First-principles data

HSE06@PBE predicts that orthorhombic tin selenide [Pnma] (shear strain of +3.6% between the [001] and [100] directions) (remark: doubtful: the step to a band edge, which was taken from another method's bands, may not hold here) has a calculated E_g of 1.19 eV. As measured, unstrained SnSe (orthorhombic (GeS-type, Pnma)) has a band gap of 0.99 eV (single crystal, 20 K, x-polarised optical absorption).
PBE0 predicts that trigonal ordered InSb₀.₂₅As₀.₇₅ [P3m1] has a calculated E_g of 0.59 eV.
GW (G₀W₀@PBE) gives cubic ordered AlAs₀.₇₅P₀.₂₅ [P4̄3m] a calculated E_g of 1.89 eV.
r2SCAN meta-GGA gives monoclinic NbTi₂Si₂Ge [P2/m] (ε_biax = +3% in the (001) plane) an average volume per atom of 16.1 Å3/atom.
PBE+D3(BJ) gives BiSb3SeTe5 [R3m] (+1.5% uniaxial strain along [1-100]) an average volume per atom of 31.2 Å3/atom.
GGA-PBEsol predicts that tetragonal VWN₂Se₂ [P4mm] (constrained to the SnWN₂Se₂ lattice) has a DOS within ~0.2 eV of E_F of 0.440 states/eV per atom.
AM05 predicts that rhombohedral Pb₇S₄Se₃ [R3̄m] (remark: doubtful: the gap is so narrow that the bands may be inverted) has a conduction-band effective mass of 0.11 m_0.
r2SCAN meta-GGA predicts that monoclinic ordered W₀.₄Mo₀.₆ [C2/m] ([001] axis strained uniaxially by -1%) has an average volume per atom of 15.8 Å3/atom.
GGA-PBEsol predicts that pyrochlore Cd₂Re₂O₇ has a DOS within ~0.4 eV of E_F of 0.594 states/eV per atom, a spin polarization near the Fermi level of -4.33 % and a max. atomic spin moment m_s of 0.340 μB.
GGA-PBEsol predicts that rhombohedral BiSbTe₃ [R3m] (pressurized to 8 GPa) has an average volume per atom of 27.4 Å3/atom.
rev-vdW-DF2 predicts that PdCl2 [C2/m] has a lowest zone-centre optic mode frequency (negative when imaginary) of 52.53 cm-1.
PET-OMat-S (machine-learned potential) predicts that cubic PbSn [Pm3̄m] has an average volume per atom of 30.6 Å3/atom.
rev-vdW-DF2 gives rhombohedral GeSb₂S₂Te₂ [R3m] an average volume per atom of 27.0 Å3/atom.
PBE+D3(BJ) gives orthorhombic AuGaF₄ [Cmmm] a conduction-band effective mass of 0.62 m_0.
GGA-PBE gives FeRe2CSn [P4/mmm] (remark: not the ground state; doubtful) a net spin moment of 0.27 μB per atom.
GGA-PBEsol gives Sr2AgO6I [Fm-3m] (on the lattice of Ba2AgO6I) a mean NN distance of 2.169 Å and an average nearest-neighbor distance at the 12-coordinate Sr site of 2.982 Å.
PBE+U predicts that monoclinic RbCoS₂O₈ [C2/m] has a max. atomic spin moment m_s of 3.130 μB.
LAK predicts that orthorhombic ordered W₀.₅Mo₀.₅N [Pmc2₁] (ε_biax = +1.5% in the (100) plane) has a DOS within ~0.2 eV of E_F of 0.343 states/eV per atom.
GGA-PBEsol gives a two-dimensional crystal of GeS (germanium monosulfide) (remark: without LO-TO splitting) a highest-frequency Γ mode without LO–TO splitting of 337 cm-1.
GGA-PBE gives monoclinic ordered AlW₀.₅Mo₀.₅ [C2/m] a calculated E_g of 0.00 eV.
SevenNet-0 (machine-learned potential) gives CsCl-type LuAu (ε_biax = +2% in the (001) plane) an average volume per atom of 22.3 Å3/atom. Measurements on unstrained LuAu (Pm-3m) find a volume of 21.35 Å³/atom (diffraction).
MS2 gives thiospinel copper thiochromite (Fd-3m input geometry) a net spin moment of 0.74 μB per atom. Experiment gives CuCr2S4 (Fd-3m) a saturation moment per atom of 0.714 μB (spinel, approximate value).
WC gives L11 PtCo an average volume per atom of 13.1 Å3/atom. Experiment gives PtCo (P4/mmm) a volume of 13.34 Å³/atom (diffraction).
GGA-PBE gives zincblende zinc sulfide [F4̄3m] an enthalpy of formation of -0.82 eV per atom. In experiments on it, the formation enthalpy is -205.98 kJ/mol (sphalerite, 298.15 K).
optB88-vdW predicts that trigonal HfSnS₄ [P3̄m1] has a conduction-band effective mass of 0.47 m_0.
MEAM (force field) gives cubic PdNi₃ [Fm3̄m] (pressurized to 12 GPa) an average volume per atom of 11.4 Å3/atom.
r2SCAN meta-GGA gives bct tin [I4/mmm] an a of 3.530 Å, a length of lattice vector c of 4.378 Å, a theoretical density of 7.226 g/cm^3, a mean NN distance of 3.320 Å, a shortest Sn nearest-neighbour distance of 3.320 Å and a longest Sn–X distance (X = first-shell neighbor) of 3.530 Å. In the lab, it shows a = 3.182, c = 5.831 Å (diffraction). In the lab, Sn (white tin, I41/amd) shows a density of 7.28 g/cm³ (293 K).
SevenNet-0 (machine-learned potential) gives tetragonal ordered Sn₀.₂₅Ge₀.₁₂₅Si₀.₆₂₅ [P4̄2m] a K_0 of 65 GPa.
HSE06 hybrid DFT gives trigonal ordered ZnS₀.₅Te₀.₅ [P3m1] (shear strain of +1.12% between the [11̄00] and [112̄0] directions) a calculated E_g (direct) of 1.277 eV.
PET-MAD-S 1.6 (machine-learned potential) gives Hf2S3O [P21] (+1.2% biaxial strain in the (001) plane) an energy relative to the unstrained structure of 3.054 meV/atom and a mean in-plane stress (negative in compression) of 2.130 GPa.
GGA-PBEsol predicts that cubic GeTiO₃ [Pm3̄m] has a shear modulus (VRH average) of 88.36 GPa, a modulus of elasticity (Hill average) of 230.8 GPa, an elastic stiffness constant C11 of 347.7 GPa, an elastic stiffness constant C12 of 123.3 GPa and an elastic stiffness constant C44 of 75.27 GPa.
PBEsol+D3(BJ) gives BaSrSn2Se6 [Imm2] (remark: doubtful: it includes the strain energy of another functional's geometry) an enthalpy of formation of -0.92 eV per atom.